Simulation summary

At the r2SCAN meta-GGA level, GdCd11AsO8S3 (space group P1) shows a volume of 19.0 Å3/atom.
At the r2SCAN meta-GGA level, LuPaO₄ (space group Pmmn, #59) shows a volume of 12.6 Å3/atom.
At the r2SCAN meta-GGA level, Ag₃Ga₂Te₅ (space group C2, #5) shows a volume of 30.7 Å3/atom.
At the HSE06+D3 level, TeS (space group P3₂21, #154) shows a volume of 26.4 Å3/atom.
At the r²SCAN+rVV10 level, In4GaAs5 (space group I-4) shows a volume of 27.0 Å3/atom.
At the r2SCAN meta-GGA level, Ba₃PdRu₂O₉ (space group P6₃/mmc, #194) shows a volume of 14.1 Å3/atom.
At the r2SCAN meta-GGA level, Al17O21N3 (space group P1) shows a volume of 9.2 Å3/atom.
At the r²SCAN+rVV10 level, MoZn4In8Sn3Sb16 (space group P-4m2) shows a volume of 32.5 Å3/atom.
According to r2SCAN meta-GGA, Zr3Ru2OsB3 (space group Amm2) has a volume of 13.3 Å3/atom.
According to HSE06+D3, GaSi₃Se (space group R3m, #160) has a volume of 21.2 Å3/atom.
At the DFT (PBEsol) level, U₂Ni₉Al (space group Immm, #71) shows a volume of 13.0 Å3/atom.
At the r²SCAN+U level, huanzalaite (MgWO₄) shows a volume of 10.9 Å3/atom. Experimentally, it has a volume of 10.98 Å³/atom (diffraction).
At the r²SCAN+rVV10 level, B₅As₃S₃ (space group Pna2₁, #33) shows a volume of 13.9 Å3/atom.
According to r²SCAN+rVV10, InGa₄As₅ (space group P2₁, #4) has a volume of 23.5 Å3/atom.
According to r2SCAN meta-GGA, BaPdO₂ (space group Cmcm, #63) has a volume of 19.0 Å3/atom.
At the r²SCAN+rVV10 level, Zr₄NbMo₁₂SbO₄₈ (space group P3, #143) shows a volume of 15.1 Å3/atom.
According to r2SCAN meta-GGA, Sc₂CuAl (space group Fm-3m, #225) has a volume of 18.5 Å3/atom.
According to HSE06+D3, BiInF₈ (space group I4/m, #87) has a volume of 23.0 Å3/atom.
According to DFT (PBEsol), ScPd₂ (space group P6₂22, #180) has a volume of 16.1 Å3/atom.
At the r²SCAN+rVV10 level, Ni₂Cd₃Ge (space group Fd-3m, #227) shows a volume of 15.4 Å3/atom.
At the r2SCAN meta-GGA level, Ba₂BiAlO₆ (space group R-3m, #166) shows a volume of 14.2 Å3/atom.
According to r2SCAN meta-GGA, AgCo3O6 (space group Cmcm) has a volume of 12.3 Å3/atom.
According to r²SCAN+rVV10, TaS3 (space group P21/m) (no spin) has a volume of 18.7 Å3/atom. As measured, TaS3 (C2/m) has a volume of 19.46 Å³/atom (293 K, diffraction).
At the r2SCAN meta-GGA level, La₂Co₁₄B (space group P4₂/mnm, #136) shows a volume of 13.1 Å3/atom.